DFT results

[evGW0] rock-salt CaTe (Fm-3m): computed E_gap = 3.49 eV; vs expt.: optical gap = 4.1 eV
[r²SCAN+U] K3CuO2 (P4_12_12): formation energy from the elements = -1.23 eV atom⁻¹
[r²SCANh] ScSbS3 (R3c): computed E_gap = 2.33 eV
[r²SCAN+rVV10] MgIn3SnP5 (Cm): volume = 25.2 Å³ per atom
[HSE06 with spin-orbit coupling] Hg3CdO4 (P-43m): SOC-included electronic gap at the HSE06 level = 0.11 eV, signed inversion gap at the HSE06 level (positive if normal, negative if inverted) = -0.67 eV
[r2SCAN] Co3PtAl4 (P4/mmm): G = 101 GPa, Young's modulus = 255 GPa
[r²SCAN+rVV10] BiMg2AlTe2 (P3m1): formation energy from the elements = -0.65 eV atom⁻¹
[HSE06] Zn2SeS (P-4m2), temperature: 300: lattice thermal conductivity (LTC) along the highest-LTC direction, HSE06-BTE, 300 K = 18.60 W/m-K, isotopically pure mean κL at room temperature (HSE06, BTE) = 18.81 W/m-K, relative contribution of four-phonon processes to the scattering of heat-carrying modes at room temperature, from the Boltzmann transport equation with HSE06 = 12.7 %, Λ50 at room temperature (phonon BTE, HSE06) = 221.7 nm, BTE-calculated a-axis lattice thermal conductivity κL at room temperature at the HSE06 level = 18.60 W/m-K, κ_lat along the b axis at room temperature from the phonon Boltzmann equation in HSE06 = 18.60 W/m-K